DFT results

We ran DFT-r2SCAN on a neutral O vacancy defect in quadruple perovskite CaCu$_{3}$Mn$_{4}$O$_{12}$ (space group Im$\bar{3}$) (simulation box of 40 atoms) (remark: doubtful: the cells may be in different spin or electronic states, so their differences needn't come from the stated change) and found that its total spin magnetic moment of the cell is 30 μB and its maximum local spin moment is 3.085 μB.

We ran MACE-MPA-0 (machine-learned potential) on VZrCN (space group R-3m) and found that its softest optical mode frequency at q = 0 (negative if unstable) is 36.51 cm⁻¹.

We ran DFT-HSE06 on YGa2AlN4 (space group Pmm2) and found that its median ħω of optical transitions is 8.141 eV.

When the (101) face of CaCu$_{4}$Zn$_{4}$ (space group I4/m) (3.8 Å slab) is calculated with DFT (LDA) (remark: doubtful: it includes the strain energy of another functional's geometry), the γ$_{surf}$ is 1.3 J/m2.

When substitutional Ba on the La site in KLaTi$_{2}$O$_{6}$ (space group Imm2) (1 out of 4) is calculated with DFT-HSE06 (remark: doubtful: the k-mesh, or the interpolation on it, may be too coarse), the total spin magnetic moment of the cell is 1 μB and the maximum local spin moment is 0.062 μB.

When substitutional Al on the Si site (site 1 of 4) in Ge$_{2}$Si (space group Pmm2) (1 out of 16) is calculated with DFT-r2SCAN, the substitution energy E$_{sub}$ is 0.3 eV.

We ran DFT-r2SCAN on substitutional In on the Zn site (6-fold site) in TaZn$_{2}$ (space group P6$_{3}$/mmc) (1 out of 24) and found that its a-axis lattice constant is 5.025 Å, its lattice parameter c is 8.097 Å, its mean distance between the dopant and its 6 nearest neighbours is 2.614 Å and its change in cell volume per atom is 1.444 %.

When a neutral Ga-on-As antisite (next to 2 Ga and 2 In) in InGa2AlAs4 (space group Amm2) (64-atom cell, from the pure elements) is calculated with r2SCAN+SOC (remark: doubtful: it includes the strain energy of another functional's geometry), the ΔE$_{f}$ is 2.2 eV.

When Sr substituting for Ba in Ba2UZnO6 (space group Fm-3m) (1 in 8) is calculated with DFT-HSE06, the a-axis lattice constant is 8.372 Å, the mean distance between the dopant and its 12 nearest neighbours is 2.928 Å and the change in cell volume per atom is -0.672 %.

We ran SOGGA on the (10$\bar{1}$0) face of Ga$_{6}$P$_{5}$As (space group P31m) (11.6 Å slab) and found that its IP is 5.3 eV.

As measured, bulk TaSe2 (P63/mmc) has a band gap of 0 eV (a metal, no gap). When a sheet of TaSe2 (space group P-6m2) (4 layers) is calculated with DFT (LDA), the computed band gap is 0.0 eV.

We ran DFT-HSE06 on Lu substituting for V in B2 VRu (space group Pm-3m) (6.25% Lu) and found that its average DOS within approximately ±0.4 eV of the Fermi level is 0.901 states/eV per atom.